Computed values

LiNbO3-type MgTiO$_3$, under biaxial strain of +2% in the (0001) plane by PET-MAD-S 1.6 (machine-learned potential) -> cell volume per atom 10.5 Å^3/atom [measured: unstrained MgTiO3 (R-3): volume = 10.25 Å³/atom (diffraction)]
CrCu$_3$ (Pm-3m, cubic) by r2SCAN meta-GGA (remark: not the ground state) -> K$_0$ 136 GPa